Compound, Symmetry, Functional, Computed least direct gap [eV], Computed band gap with spin-orbit coupling [eV], expt.
Mo2TeSe3, P21/m, HSE06, 1.53, 1.18, "Mo2TeSe3 (alloy, P63/mmc): optical gap 1.42 eV (1 layer, photoluminescence peak)"